DFT results

α-sodium monouranate by DFT-PBEsol -> mean atomic volume 13.8 Å³/atom; vs experimental value: Na2UO4 (Pccn): volume = 14.49 Å³/atom (diffraction)
Ta<sub>2</sub>WC<sub>3</sub> [I4/mmm] by DFT-PBEsol -> electronic density of states near the Fermi level (within about 0.2 eV) 0.371 states/eV per atom, polycrystalline shear modulus in the Voigt-Reuss-Hill approximation 219.8 GPa, Young's modulus (Voigt–Reuss–Hill average) 547.3 GPa, C11 644.0 GPa, C12 289.0 GPa, C13 136.2 GPa
melilite-type Be<sub>2</sub>Pr<sub>2</sub>GeO<sub>7</sub> by DFT-PBEsol (remark: not the ground state) -> highest spin moment of any atom 1.885 Bohr magnetons
calcium orthostannate (Ca<sub>2</sub>SnO<sub>4</sub>) [Pbam], Au dopant on a Sn site (Au<sub>Sn</sub>), substituted fraction x = 1/4 by r2SCAN+D3(BJ)-ATM -> theoretical max. energy gap near E<sub>F</sub> 0.664 eV, theoretical highest occupied to lowest unoccupied eigenvalue gap 0.599 eV; vs experimental value: undoped Ca2SnO4 (Pbam): band gap = 5.05 eV
ScHCl [R-3m] by r2SCAN+D3(BJ)-ATM -> electronic density of states near the Fermi level (within about 0.4 eV) 0.247 states/eV per atom
Ta<sub>2</sub>CSb<sub>2</sub> [R-3m], nanosheet, 2-layer stack by r2SCAN+D3(BJ) (remark: doubtful) -> cleaving energy 0.45 J/m^2
indium(III) bromide (InBr<sub>3</sub>) [C2/m], nanosheet, 2-layer stack by HSE06+D3 -> theoretical VBM–CBM gap 4.07 eV
FeZn<sub>2</sub>Al<sub>6</sub> [P-62m] by LAK -> electronic density of states near the Fermi level (within about 0.4 eV) 0.368 states/eV per atom
Au<sub>4</sub>Ag<sub>5</sub>In, (100)-cut slab, ~7 Å thick, indexed on the ordered crystal's axes by DFT-PBEsol (remark: doubtful) -> electronic density of states near the Fermi level (within about 0.2 eV) 0.230 states/eV per atom
Pb<sub>3</sub>SnSeTe<sub>3</sub> [R3m], Sb dopant on a Te site (Sb<sub>Te</sub>) (site 1 of 3), substituted fraction x = 1/12 by WC (remark: doubtful: the cells may differ in a second way, such as a distortion that only some of them made, so their differences needn't come from the stated change) -> theoretical max. energy gap near E<sub>F</sub> 0.341 eV
Hf3S3Se2Te, neutral S-on-Se antisite (site 1 of 2) in a sheet, 27-atom cell by DFT-r2SCAN -> theoretical max. energy gap near E<sub>F</sub> 0.514 eV, theoretical highest occupied to lowest unoccupied eigenvalue gap 0.514 eV
HfZrCu6 [R-3] by DFT-PBEsol -> electronic density of states near the Fermi level (within about 0.2 eV) 0.661 states/eV per atom, polycrystalline shear modulus in the Voigt-Reuss-Hill approximation 31.62 GPa, Young's modulus (Voigt–Reuss–Hill average) 88.74 GPa, C11 211.9 GPa, C12 152.2 GPa, C13 89.19 GPa